DFT results

According to DFT-PBEsol, Mg3S2Se [Cm] has a calculated bandgap of 2.8 eV.
At the DSH level, SnO [Pca21] (+1.5% uniaxial strain along [100]) shows a calculated bandgap of 2.5 eV. In experiments on unstrained SnO (P4/nmm), the band gap is 0.7 eV.
According to DFT-HSE06, Sb2InSn [P4/mmm] has a calculated bandgap of 0.0 eV.
According to HISS, ordered Nb0.8Ta0.2C [I4/m] (lattice parameters set to Hf4TaC5 values) has a calculated bandgap of 0.0 eV.
At the AM05 level, CHf4O [Cmmm] shows a calculated bandgap of 0.0 eV.
At the DFT (LDA) level, Bi2HfSb [Cmc21] shows a calculated bandgap of 0.0 eV.
At the HSE06+D3 level, methane [I-43m] (pressurized to 1.5 GPa) shows a calculated bandgap of 9.8 eV.
According to DFT-HSE06, La3In4Ge2 [C2/m] has a calculated bandgap of 0.0 eV.
At the DFT-HSE06 level, CAl4Cl6O [R3m] shows a calculated bandgap of 3.4 eV.
At the DFT-PBEsol level, Co3Fe3MnNi [P4mm] shows a calculated bandgap of 0.0 eV.
At the HSE06+D3 level, GaBiS [C2/m] (+1% biaxial strain in the (100) plane) shows a calculated bandgap of 0.8 eV.
At the DFT-r2SCAN level, Fe6GaSn [P-6m2] (lattice parameters set to Fe6GaGe values) shows a calculated bandgap of 0.0 eV.
According to DFT-r2SCAN, In3Se [I4/mmm] has a calculated bandgap of 0.0 eV.
According to DFT (LDA), MoNi9Sb2 [P4/mmm] has a calculated bandgap of 0.0 eV.
At the DFT-HSE06 level, La3Cu2Sn4 [C2/m] (+2% biaxial strain in the (100) plane) shows a calculated bandgap of 0.0 eV.
At the DFT-r2SCAN level, C5H14ClN3 [P21/c] (pressurized to 4 GPa) shows a calculated bandgap of 4.8 eV.
According to DFT (LDA), Al2FePd6 [Fmmm] has a calculated bandgap of 0.0 eV.
According to revTPSS, BaPdS3 [P63/mmc] has a calculated bandgap of 0.3 eV.
At the CAM-B3LYP level, AgCl7In2 [R-3m] shows a calculated bandgap of 4.1 eV.
According to PBEsol+D3(BJ), C10H12O8 [P-1] (pressurized to 4 GPa) has a calculated bandgap of 2.9 eV.
At the SCAN0 level, BeCu2Se3SiTe [Cm] shows a calculated bandgap of 2.1 eV.
At the DFT-HSE06 level, SrTaNO2 [Ima2] (-4.5% biaxial strain in the (001) plane) shows a calculated bandgap of 1.8 eV. In experiments on unstrained SrTaNO2 (tetragonal perovskite, I4/mcm), the band gap is 2.1 eV (powder, diffuse reflectance).
According to DFT-PBEsol, WAs [Pnma] (on the lattice of WP) has a calculated bandgap of 0.0 eV.
According to rVV10, Fe2MnPt [Fm-3m] has a calculated bandgap of 0.0 eV.
According to N12, ordered Cs2RbSb0.5P0.5 [P-6m2] (lattice parameters set to Cs4K2SbP values) has a calculated bandgap of 0.0 eV.
According to DFT-HSE06, ordered PbSe0.25S0.25Te0.5 [I-4] has a calculated bandgap of 1.0 eV.
According to AM05, LiS3Ta [Pnma] has a calculated bandgap of 0.6 eV.
According to DFT-HSE06, kesterite Ag2S4SiZn (-4.5% isotropic strain within the (001) plane) has a calculated bandgap of 2.9 eV. Measurements on unstrained Ag2S4SiZn (monoclinic, Pc) find a band gap of 3.28 eV (direct).
At the MVS level, BiGaHf2Pt2 [Fdd2] shows a calculated bandgap of 0.7 eV.
At the DFT-HSE06 level, L12 PdCu3 [Pm-3m] (+2% uniaxial strain along [001]) shows a calculated bandgap of 0.0 eV. Experiment gives unstrained PdCu3 (Fm-3m) a band gap of 0 eV (a metal, no gap).
At the DFT-HSE06 level, Hf3SnS5Te3 [P3m1] shows a calculated bandgap of 0.0 eV.
According to evGW0@r²SCAN, carbon diselenide [Pa-3] (pressurized to 0.5 GPa) has a calculated bandgap of 5.0 eV.